{"formula": "ZrSiO₄", "sg": "Cmmm, #65", "xc": "GW (G0W0@PBE)", "computed band gap [eV]": 3.13, "lab value": "ZrSiO4 (phase not stated): band gap 6.5 eV"}
{"formula": "AuTe2Cl", "sg": "Cmcm", "case": "at 1 GPa", "xc": "PBE", "remark": "doubtful", "near-Fermi-level density of states (DOS, window half-width ≈ 0.2 eV) [states/eV per atom]": 0.096}
{"formula": "Ga₄SeS₃", "sg": "P3m1, #156", "case": "at a pressure of 2 GPa", "xc": "PBE+D3(BJ)", "computed smallest direct gap [eV]": 1.430}
{"formula": "L10 MnNi", "sg": "P4/mmm", "xc": "PBE", "atomic volume [Å³ per atom]": 12.1, "lab value": "volume 11.89 Å³/atom (diffraction)"}